DFT results

K3SbO4 [P-43n, cubic] was studied in r²SCAN, where its cell volume per atom equals 20.6 Å^3/atom. As3Al2N3P2 [Cm] was studied in r²SCAN, where its electronic DOS in a window of about ±0.2 eV centered on the Fermi energy equals 0.056 states/eV per atom. KSbTe2 [R3m] was studied in PET-OMat-S (machine-learned potential), where its C44 equals 12.97 GPa, its VRH Poisson's ratio equals 0.291, its polycrystalline P-wave velocity equals 2.971 km/s, its transverse elastic wave velocity in the polycrystal equals 1.613 km/s and its ΘD (elastic) equals 161.1 K. BaCaY4O8 [F-43m, cubic] was studied in MACE-MPA-0 (machine-learned potential) (remark: without LO-TO splitting), where its highest Γ-point phonon frequency equals 540 cm-1. Within PBE0-1/3, antimonselite (Sb2Se3) is found to have an onset of the high-absorption region (α ≥ 10/μm) of 2.718 eV, a 589 nm reflectivity of 35.79 %, a n at 589 nm of 3.978, an optical extinction coefficient at a wavelength of 589 nm of 0.000, a n at 193 nm of 1.360 and an optical extinction coefficient at a wavelength of 193 nm of 2.651. In the lab, Sb2Se3 (Pnma) shows a refractive index of 5.132 (at 633 nm, crystalline state, ellipsometry). Within GGA-PBEsol, MnP-type ZrTe (at 1 GPa) is found to have an electronic DOS in a window of about ±0.2 eV centered on the Fermi energy of 0.405 states/eV per atom. Within HSE, AgSn2InTe4 [P2/m, monoclinic] (+3% biaxial (100) strain at constant perpendicular cell length) is found to have a calculated energy band gap of 0.00 eV. LiAgGa2Sn2Se8 [Imm2, orthorhombic] was studied in HSE, where its ρ_calc equals 5.558 g cm⁻³, its average nearest-neighbour interatomic distance equals 2.591 angstrom, its a-axis lattice constant equals 7.691 angstrom, its unit-cell parameter b equals 7.894 angstrom, its c-axis lattice parameter equals 11.06 angstrom and its average nearest-neighbor distance at the 6-coordinate Ga site equals 2.619 angstrom. Sr2Au3AlGe4 [P-4m2, tetragonal] (under uniaxial strain of +1.6% in the [001] direction) was studied in GGA-PBEsol, where its electronic DOS in a window of about ±0.2 eV centered on the Fermi energy equals 0.298 states/eV per atom, its elastic strain energy equals 0.682 meV atom⁻¹ and its σ (uniaxial, tension positive) equals 0.710 GPa. Within rVV10, InSe [C2/m] (-1.5% biaxial strain in the (100) plane, other dimensions held) (remark: doubtful: it relaxed to a cell whose proportions differ from the given one's by over 8%) is found to have a calculated lowest direct band-gap energy E_dir of 0.965 eV. Experiment gives unstrained InSe (layered) a smallest direct gap of 1.42 eV (optical). A15 Mo3Al (under uniaxial strain of +2% in the [111] direction) was studied in r²SCAN, where its electronic DOS in a window of about ±0.2 eV centered on the Fermi energy equals 0.451 states/eV per atom, its elastic strain energy equals 5.161 meV atom⁻¹ and its σ (uniaxial, tension positive) equals 5.559 GPa. FePt4AgGa2 [P4/mmm] was studied in GGA-PBEsol (remark: not the ground state), where its electronic DOS in a window of about ±0.2 eV centered on the Fermi energy equals 0.673 states/eV per atom, its spin polarization P close to the Fermi level equals -62.85 %, its highest spin moment of any atom equals 2.992 μB, its spin-orbit-induced magnetic anisotropy energy (positive for an easy axis) equals -0.556 meV atom⁻¹, its magnetocrystalline anisotropy energy per unit volume (positive values favor an easy axis) equals -6.114 MJ/m³ and its orbital moment of the most magnetic element equals 0.085 μB. Within N12, rocksalt SrO [Fm-3m, cubic] (remark: doubtful) is found to have a C12 of 49.92 GPa, a VRH Poisson's ratio of 0.235 and a polycrystalline P-wave velocity of 5.790 km/s. In experiments on it, the C12 is 47 GPa, the Poisson's ratio is 0.235 (isotropic average of measured elastic constants) and the longitudinal speed of sound is 5.817 km/s (rock salt, single crystal, 298 K, Hill average from single-crystal constants, ultrasonic pulse). Mn5PtPdNi3 [Amm2, orthorhombic] was studied in GGA-PBEsol, where its net magnetization equals 2.16 μB/atom. Within GGA-PBEsol, Sc3ZnS [Cmcm] (remark: without LO-TO splitting) is found to have a highest Γ-point phonon frequency of 417 cm-1. Within GFN1-xTB (tight binding), SnGe3C6 [I-4m2, tetragonal] (remark: without LO-TO splitting) is found to have a highest Γ-point phonon frequency of 901 cm-1. CaCuFeGe2 [I-4m2, tetragonal] (+1.2% biaxial strain parallel to (001)) was studied in MN15-L (remark: not the ground state), where its net magnetization equals 0.61 μB/atom. Within LDA, Ti2Se3 [R-3m, rhombohedral] is found to have an electronic DOS in a window of about ±0.2 eV centered on the Fermi energy of 0.917 states/eV per atom. Within GGA-PBEsol, Ru5Al6 [Immm] is found to have a frequency of the lowest Γ-point optical mode (negative values denote imaginary frequencies) of 108.9 cm-1. Within PET-MAD-S 1.6 (machine-learned potential), SrCa2WN4 [Pmn21, orthorhombic] is found to have a compression modulus of 85 GPa. Hf6SnBi2 [P-62m, hexagonal] was studied in HSE (remark: without LO-TO splitting), where its highest Γ-point phonon frequency equals 247 cm-1. Within MN12-SX, 2H-WTe2 (under uniaxial strain of -0.75% in the [11-20] direction) is found to have a 589 nm reflectivity of 41.34 %, a n at 589 nm of 4.370, an optical extinction coefficient at a wavelength of 589 nm of 0.981, a n at 193 nm of 1.563 and an optical extinction coefficient at a wavelength of 193 nm of 2.465. NaTbO2 [R-3m] was studied in rMS-RPBEl, where its net magnetization equals 1.50 μB/atom. Ba3Cr2O8 [R-3m, rhombohedral] was studied in HSE (remark: doubtful: the run may have ended in a false, metastable or unconverged electronic or spin state), where its highest spin moment of any atom equals 0.878 μB. V2ReS6 [Cm] (+1.5% uniaxial strain along [010], other dimensions held) was studied in rVV10, where its calculated energy band gap equals 0.00 eV. In4B2N4AsP [Cm, monoclinic] was studied in r²SCAN, where its average nearest-neighbor distance at the 3-coordinate In site equals 2.200 angstrom. MgYCu4 [F-43m] was studied in GGA-PBEsol, where its a-axis lattice constant equals 7.127 angstrom, its ρ_calc equals 6.740 g cm⁻³ and its average nearest-neighbour interatomic distance equals 2.649 angstrom. Zn2Si2P3Sb [C2, monoclinic] (fixed Zn2Si2P3As cell) was studied in r²SCAN, where its mh* (harmonic average over directions) equals 0.234 m0. Within GGA-PBEsol, Ti3Mo3CN2 [P31m, trigonal] is found to have a cell volume per atom of 12.1 Å^3/atom. Within revPBE0, CaTiPb2O6 [F-43m] (on the lattice of SrTiPb2O6) is found to have a calculated lowest direct band-gap energy E_dir of 4.189 eV. Within PBEsol+DMFT, HfRhCoGa [F-43m, cubic] (+3.6% [110]/[001] shear strain) is found to have a largest persistent d-electron local moment in the paramagnet of 0.571 μB, a max. instantaneous d moment of 1.483 μB and a mass enhancement m*/m of 1.765. Within LDA, MnGa4 [Im-3m, cubic] (-1% biaxial strain parallel to (110)) (remark: not the ground state) is found to have an electronic DOS in a window of about ±0.2 eV centered on the Fermi energy of 0.615 states/eV per atom, a spin polarization P close to the Fermi level of 12.00 %, a highest spin moment of any atom of 0.174 μB, an elastic strain energy of 2.656 meV atom⁻¹ and a direction-averaged in-plane stress σip (positive for tension) of -2.602 GPa. In experiments on unstrained MnGa4 (cubic PtHg4 type, Im-3m), the ordered moment is 0.8 μB (for Mn, 1.5 K, neutron powder diffraction).